{"compound": "Sn2Ge3O8", "space_group": "C2/m, monoclinic", "method": "GGA-PBEsol", "ΔEf [eV per atom]": -1.63}
{"compound": "IrNbSi", "space_group": "Pnma, orthorhombic", "method": "PET-MAD-S 1.6 (machine-learned potential)", "incompressibility [GPa]": 229}
{"compound": "Ni4Co3Pt3", "space_group": "P3m1, trigonal", "system": "on the lattice of Fe3Co3Ni4", "method": "r2SCAN meta-GGA", "DOS within ~0.2 eV of EF [states/eV per atom]": 1.086, "spin polarisation in the vicinity of the Fermi level [%]": -72.30, "maximum spin magnetic moment on a single atom [μ_B]": 1.803}
{"compound": "tin(IV) oxide", "space_group": "Pbca, orthorhombic", "method": "GGA-PBEsol", "V/N [A^3/atom]": 12.8, "lab value": "SnO2 (P42/mnm): volume = 11.91 Å³/atom (diffraction)"}
{"compound": "lanthanum metal", "space_group": "I4/mmm, tetragonal", "method": "PET-OMat-S (machine-learned potential)", "V/N [A^3/atom]": 37.4, "lab value": "La (Fm-3m): volume = 37.30 Å³/atom (diffraction)"}
{"compound": "InCuSc2O5", "space_group": "P3m1, trigonal", "method": "MS2", "remark": "doubtful: it includes the strain energy of another functional's geometry", "ΔEf [eV per atom]": -2.34}
{"compound": "PdN2F14", "space_group": "I4/m, tetragonal", "system": "+1.5% biaxial strain in the (001) plane", "method": "HSE06+D3", "lattice parameter a [Å]": 7.013, "unit-cell parameter c [Å]": 9.104, "ρ [g cm⁻³]": 2.970, "⟨dNN⟩ [Å]": 1.558, "minimum first-shell distance around Pd [Å]": 1.907, "maximum first-shell bond length around palladium [Å]": 1.913}
{"compound": "VTe", "space_group": "Cmcm", "system": "+2.4% uniaxial strain along [100]", "method": "GGA-PBEsol", "strain-induced change in total energy [meV/atom]": 4.002, "axial stress under uniaxial loading (tensile positive) [GPa]": 2.673}
{"compound": "Pb2FeTaO6", "space_group": "P4/mmm", "method": "r2SCAN meta-GGA", "remark": "not the ground state", "ΔEf [eV per atom]": -2.04}
{"compound": "K2ZrTaO6", "space_group": "Fm-3m", "method": "DFT-LDA", "DOS within ~0.2 eV of EF [states/eV per atom]": 0.500}
{"compound": "HfCdSi2O7", "space_group": "C2, monoclinic", "method": "HSE06 hybrid DFT", "strong optical absorption onset E_onset at 10 μm⁻¹ [eV]": 6.854, "spectral reflectance at 589 nm [%]": 7.327, "real part of the complex refractive index at 589 nm": 1.742, "absorption index k at 589 nm": 0.000, "real part of the complex refractive index at 193 nm": 2.085, "absorption index k at 193 nm": 0.039}
{"compound": "Pd2Ir", "space_group": "Pnma, orthorhombic", "system": "on the lattice of CoPd2", "method": "optB88-vdW", "DOS within ~0.4 eV of EF [states/eV per atom]": 1.325}
{"compound": "PtSe", "space_group": "R-3m", "method": "r2SCAN+rVV10", "DOS within ~0.2 eV of EF [states/eV per atom]": 0.503, "mean Fermi velocity ⟨vF⟩ [10⁵ m/s]": 6.768, "Hill shear modulus [GPa]": 30.33, "polycrystalline Young's modulus (Hill) [GPa]": 79.65, "elastic tensor component C11 [GPa]": 153.6, "elastic tensor component C12 [GPa]": 75.63}
{"compound": "InAlAs2", "space_group": "P3m1", "system": "-3% biaxial strain in the (11-20) plane, other dimensions held", "method": "GGA-PBEsol", "theoretical minimum direct energy gap [eV]": 0.863}
{"compound": "PdIr", "space_group": "I41/amd, tetragonal", "method": "r2SCAN-L", "V/N [A^3/atom]": 14.8}
{"compound": "dimanganese nitride", "space_group": "Pbcn, orthorhombic", "system": "spins alternating (100) planes", "method": "optPBE-vdW", "net spin moment [μB per atom]": 0.00}